First-principles data

DFT (PBE) gives Ag2PbGeS4 (No. 42) (remark: doubtful: it includes the strain energy of another functional's geometry) an energy relative to the I-4 ordering of -26.43 meV atom⁻¹.

GFN1-xTB (tight binding) predicts that zinc blende GaAs (No. 216) (biaxially strained by +2% in the (110) plane, cell otherwise fixed) (remark: without LO-TO splitting) has an ω_max(Γ) of 202 cm^-1. In experiments on unstrained GaAs (F-43m), the highest zone-centre phonon is 269 cm⁻¹ (far-infrared ellipsometry).

HSE06@PBE gives Sn4SSe3 (Pm) a calculated band gap of 1.03 eV. Experiment gives Sn4SSe3 (alloy, Pnma) a band gap of 0.94 eV (300 K).

DFT (PBE) gives NaCuAs (No. 194) an atomic volume of 21.2 Å³ per atom.

WC gives CdZnIn4O8 (No. 216) (under an applied pressure of 20 GPa) an electron band mass of 0.20 m0.

vdW-DF-C09 gives Ga2AlSb3 (No. 44) an atomic volume of 29.5 Å³ per atom.

DFT (PBEsol) gives antifluorite Mg2C (uniaxial strain ε = -2.4% along [001]) a crystallographic density Dx of 2.584 g/cm3, an avg. NN distance rNN of 2.330 Å, a minimum first-shell distance around C of 2.330 Å, a longest center-to-vertex distance in the C coordination polyhedron of 2.330 Å and a mean transverse normal strain of 0.027 %. Experimentally, unstrained Mg2C (cubic, Fm-3m) has a density of 2.503 g/cm³.

DFT (PBE) predicts that Ba3Ti3O8 (C2/m) (-2% uniaxial strain along [100]) has a length of lattice vector a of 9.888 Å, a length of lattice vector b of 5.706 Å, a c-axis length of 7.061 Å, a crystallographic density Dx of 5.700 g/cm3, an avg. NN distance rNN of 2.145 Å and a minimum first-shell distance around O of 1.885 Å.

DFT (r2SCAN) gives YInN2 (Imm2) (remark: doubtful: it includes the strain energy of another functional's geometry) a ΔEf of -0.93 eV per atom.

DFT (PBE) gives WCrN2 (No. 156) (constrained to the WMoN2 lattice) a density of states within about 0.2 eV of the Fermi energy of 0.305 states/eV per atom, a mean Fermi speed of 3.067 10⁵ m/s, a spin polarization near the Fermi level of 25.22 %, a maximum local spin moment of 1.986 μB, a Drude ħω_p (rms average over x, y and z) of 2.799 eV and an intraband plasma frequency ωp (E ∥ ab) of 3.289 eV.

PBE+D3 predicts that Al2AsSbO8 (No. 16) (constrained to the Al2AsPO8 lattice) has an electron band mass of 0.52 m0.

PBE+D3(BJ) predicts that Mo4Se3 (R-3m) has a ΔEf of 0.07 eV per atom.

PBE+D3(BJ) gives demicheleite-(Br) (BiSBr) (biaxial ε∥ = +3%, (100) plane) a longest center-to-vertex distance in the Bi coordination polyhedron of 3.062 Å and an ε⊥ (normal to the (100) plane) of -2.466 %.

MACE-MPA-0 (machine-learned potential) gives IrPdGe (P4/nmm) an atomic volume of 16.1 Å³ per atom.

DFT (PBE) gives Zn3Ge3P4Cl4 (No. 44) (remark: doubtful: the gap is so narrow that the bands may be inverted) an electron band mass of 0.24 m0.

HSE03 gives CeHfO4 (No. 15) a calculated smallest direct gap of 3.365 eV.

PBE0 predicts that SiGe (P-6m2) (-1.6% biaxial strain in the (0001) plane) has a calculated smallest direct gap of 2.143 eV.

PET-MAD-S 1.6 (machine-learned potential) predicts that Cu4BN2Cl (No. 123) has an atomic volume of 12.0 Å³ per atom.

DFT (PBE) gives ZrAu2 (No. 139) a density of states within about 0.2 eV of the Fermi energy of 0.587 states/eV per atom and a mean Fermi speed of 2.383 10⁵ m/s.

DFT (PBEsol) gives WNbO4 (Cmmm) (+3% biaxial strain in the (001) plane) a length of lattice vector a of 7.187 Å, a length of lattice vector b of 7.249 Å, a c-axis length of 2.710 Å, a crystallographic density Dx of 8.017 g/cm3, an avg. NN distance rNN of 2.027 Å and a minimum first-shell distance around O of 1.993 Å.

DFT (PBE) predicts that Ga3InO6 (No. 8) (under an applied pressure of 7.5 GPa) has a longest center-to-vertex distance in the In coordination polyhedron of 2.186 Å and a ΔV/V0 of -4.777 %.

DFT (PBEsol) gives FeCoPtNi (Pmmm) (+2% biaxial strain in the (001) plane) a net spin moment of 1.40 μ_B/atom. Experiment gives unstrained Fe0.25Co0.25Ni0.25Pt0.25 (alloy, Fm-3m) a saturation moment per atom of 1.456 μB (50 K, isothermal magnetization curve).

DFT (PBEsol) gives NaLiCu2Se2 (No. 71) (biaxial ε∥ = -2%, (001) plane) a length of lattice vector a of 5.371 Å, a length of lattice vector b of 9.913 Å, a c-axis length of 11.02 Å, a crystallographic density Dx of 3.566 g/cm3, an avg. NN distance rNN of 2.388 Å and a minimum first-shell distance around Cu of 2.245 Å.

DFT (PBEsol) gives La2ScFeO6 (No. 123) a density of states within about 0.2 eV of the Fermi energy of 0.397 states/eV per atom.

PET-MAD-S 1.6 (machine-learned potential) gives niccolite (NiAs) (uniaxial strain ε = +0.75% along [11-20]) an atomic volume of 14.1 Å³ per atom. Measurements on unstrained NiAs (P63/mmc) find a volume of 14.07 Å³/atom (diffraction).

r2SCAN+D3(BJ) gives In2GaAlP4 (No. 8) (remark: doubtful: it includes the strain energy of another functional's geometry) a ΔEf of -0.48 eV per atom.

DFT (PBE) gives ThCr2Si2-type Ni2KSe2 a ΔEf of -0.52 eV per atom.

MACE-MPA-0 (machine-learned potential) predicts that Cs2AgSbI6 (No. 123) (uniaxial strain ε = -0.75% along [110]) has an atomic volume of 45.7 Å³ per atom.

PBE+D3(BJ) predicts that Ga2NP (No. 38) has a ΔEf of 0.05 eV per atom.

DFT (PBE) gives MgSnSi2O7 (C2) (+3.38% shear strain between [001] and [010]) an electron band mass of 0.45 m0.

DFT-LDA gives a two-dimensional structure of TiSnS4 (constrained to the ZrSnS4 lattice) a calculated smallest direct gap of 0.515 eV.

hybrid DFT (HSE06) gives NaLiTe2 (No. 194) (under an applied pressure of 1.5 GPa) a calculated smallest direct gap of 0.524 eV.